First-principles data

Compound	Symmetry	Case	Method	Volume [Å³ per atom]	observed
IrSn4	P3121	-	PBEsol	22.9	IrSn4 (I41/acd): volume = 22.66 Å³/atom (diffraction)
NbW₃S₇Se	P3m1, #156	-	GFN1-xTB (tight binding)	17.1	-
NbMoCu₃Al₃	Pmm2, #25	-	PBEsol	14.1	-
TaRh₂	Cmcm, #63	-	r2SCAN	15.1	-
HfRu2Cu	P4/mmm	at 4 GPa	LDA	13.8	-
ordered Hg₀.₄Cd₀.₆Se₀.₈Te₀.₂	Imm2, #44	-	Stillinger-Weber (force field)	29.0	-
FeCo₈	I4/mmm, #139	-	EAM (force field)	11.2	-
In3Ga3P5As	P3m1	-2% uniaxial strain along [1-100]	r2SCAN	23.1	-